Computed values

r2SCAN gives Zn2SnSe4 (I-4) (under an applied pressure of 1.5 GPa) (remark: without LO-TO splitting) a highest-frequency Γ mode without LO–TO splitting of 249 cm-1.
Experimentally, ScN (Fm-3m) has a highest zone-centre phonon of 340.7 cm⁻¹ (film, spectroscopic ellipsometry). PET-OMat-S (machine-learned potential) predicts that rock-salt ScN (Fm-3m) (-1.5% biaxial strain in the (110) plane) (remark: without LO-TO splitting) has a highest-frequency Γ mode without LO–TO splitting of 328 cm-1.